Calculated properties

GGA-PBE predicts that ordered In0.6Sc0.4N (space group R-3m) (remark: doubtful) has a unit-cell parameter c of 39.70 Å.
GGA-PBEsol predicts that NbLi7O6 (space group R3) ((10-10) biaxial strain, ε = +3%) has a unit-cell parameter c of 14.96 Å, a theoretical density of 2.964 g/cm^3, an average nearest-neighbour interatomic distance of 1.932 Å, a shortest O nearest-neighbour distance of 1.873 Å, a distance from oxygen to the furthest atom in its first coordination sphere of 2.139 Å and an out-of-plane strain normal to (10-10) of -2.113 %.
GGA-PBE predicts that TaHfC2 (space group R-3m) (uniaxially strained by +1.6% along [1-100]) has a unit-cell parameter c of 15.76 Å, a theoretical density of 13.36 g/cm^3, an average nearest-neighbour interatomic distance of 2.265 Å, a shortest Hf nearest-neighbour distance of 2.307 Å, a distance from hafnium to the furthest atom in its first coordination sphere of 2.323 Å and a mean transverse normal strain of -0.338 %. Experiment gives unstrained Ta0.5Hf0.5C (alloy, rock salt, Fm-3m) a density of 13.6 g/cm³ (X-ray diffraction).
GGA-PBE gives Yb2SO (space group P4/mmm) (+1% biaxial strain in the (001) plane) a unit-cell parameter c of 5.260 Å, a theoretical density of 8.885 g/cm^3 and an out-of-plane strain normal to (001) of -0.242 %.
GGA-PBEsol predicts that MgZn5O6 (space group P3m1) (-3% biaxial strain in the (10-10) plane) has a unit-cell parameter c of 15.12 Å, a theoretical density of 5.361 g/cm^3, an average nearest-neighbour interatomic distance of 1.956 Å, a shortest Mg nearest-neighbour distance of 1.947 Å, a distance from magnesium to the furthest atom in its first coordination sphere of 1.965 Å and an out-of-plane strain normal to (10-10) of 3.428 %.
GGA-PBE gives SiGe (space group P-6m2) (+1.6% biaxial strain in the (10-10) plane) a unit-cell parameter c of 13.27 Å, a theoretical density of 3.698 g/cm^3, an average nearest-neighbour interatomic distance of 2.433 Å, a shortest Si nearest-neighbour distance of 2.409 Å, a distance from silicon to the furthest atom in its first coordination sphere of 2.472 Å and an out-of-plane strain normal to (10-10) of -0.777 %.
GGA-PBE predicts that ordered PbZr0.5Ti0.5O3 (space group I4mm) (uniaxially strained by +2% along [100]) has a unit-cell parameter c of 8.449 Å, a theoretical density of 7.711 g/cm^3, an average nearest-neighbour interatomic distance of 2.063 Å, a shortest Ti nearest-neighbour distance of 1.810 Å, a distance from titanium to the furthest atom in its first coordination sphere of 2.000 Å and a mean transverse normal strain of -1.136 %.
GGA-PBEsol gives KLiSe (space group P4/nmm) (+1.6% uniaxial strain along [100]) a unit-cell parameter c of 7.139 Å, a theoretical density of 2.882 g/cm^3, an average nearest-neighbour interatomic distance of 2.838 Å, a shortest Li nearest-neighbour distance of 2.615 Å, a distance from lithium to the furthest atom in its first coordination sphere of 2.650 Å and a mean transverse normal strain of -0.366 %. When unstrained KLiSe (P4/nmm) is measured, a = 4.517, c = 7.241 Å (Guinier X-ray powder diffraction).
rev-vdW-DF2 gives h-BN (space group P6_3/mmc) (uniaxially strained by +0.8% along [11-20]) a unit-cell parameter c of 6.551 Å, a theoretical density of 2.292 g/cm^3, an average nearest-neighbour interatomic distance of 1.449 Å, a shortest N nearest-neighbour distance of 1.449 Å, a distance from nitrogen to the furthest atom in its first coordination sphere of 1.456 Å and a mean transverse normal strain of -0.068 %. Measurements on unstrained BN (hexagonal (h-BN), P63/mmc) find a = 2.504, c = 6.666 Å. Measurements on unstrained BN (hexagonal, P63/mmc) find a density of 2.2 g/cm³.
GGA-PBE predicts that Ti4TaC5 (space group I4/mmm) ((100) biaxial strain, ε = +1.6%) has a unit-cell parameter c of 22.14 Å, a theoretical density of 6.729 g/cm^3, an average nearest-neighbour interatomic distance of 2.175 Å, a shortest Ti nearest-neighbour distance of 2.149 Å, a distance from titanium to the furthest atom in its first coordination sphere of 2.285 Å and an out-of-plane strain normal to (100) of -0.846 %.
rev-vdW-DF2 gives BSb (space group P63/mmc) (remark: doubtful) a unit-cell parameter c of 7.692 Å.
GGA-PBEsol predicts that ordered Sn0.25Ge0.125Si0.625 (space group R3m) ((100) biaxial strain, ε = -1%) has a unit-cell parameter c of 78.89 Å, a theoretical density of 4.002 g/cm^3, an average nearest-neighbour interatomic distance of 2.410 Å, a shortest Sn nearest-neighbour distance of 2.520 Å, a distance from tin to the furthest atom in its first coordination sphere of 2.623 Å and an out-of-plane strain normal to (100) of 0.582 %.
LDA gives TaAlCa2O6 (space group I4/m) (uniaxially strained by -3% along [100]) a unit-cell parameter c of 7.728 Å, a theoretical density of 6.008 g/cm^3, an average nearest-neighbour interatomic distance of 1.978 Å, a shortest Al nearest-neighbour distance of 1.852 Å, a distance from aluminum to the furthest atom in its first coordination sphere of 1.893 Å and a mean transverse normal strain of 0.772 %.
PBE+D3(BJ) predicts that ZrSn4Se10 (space group P-3m1) (remark: doubtful) has a unit-cell parameter c of 30.08 Å.
GGA-PBEsol gives ordered CuIn0.5Al0.5Se2 (space group I-4) (uniaxially strained by -1.5% along [100]) a unit-cell parameter c of 11.39 Å, a theoretical density of 5.368 g/cm^3, an average nearest-neighbour interatomic distance of 2.421 Å, a shortest Se nearest-neighbour distance of 2.389 Å, a distance from selenium to the furthest atom in its first coordination sphere of 2.603 Å and a mean transverse normal strain of 0.592 %.
GGA-PBEsol predicts that CrTiC2 (space group R-3m) ((11-20) biaxial strain, ε = -0.75%) has a unit-cell parameter c of 14.32 Å, a theoretical density of 5.813 g/cm^3, an average nearest-neighbour interatomic distance of 2.041 Å, a shortest C nearest-neighbour distance of 2.022 Å, a distance from carbon to the furthest atom in its first coordination sphere of 2.110 Å and an out-of-plane strain normal to (11-20) of 0.472 %.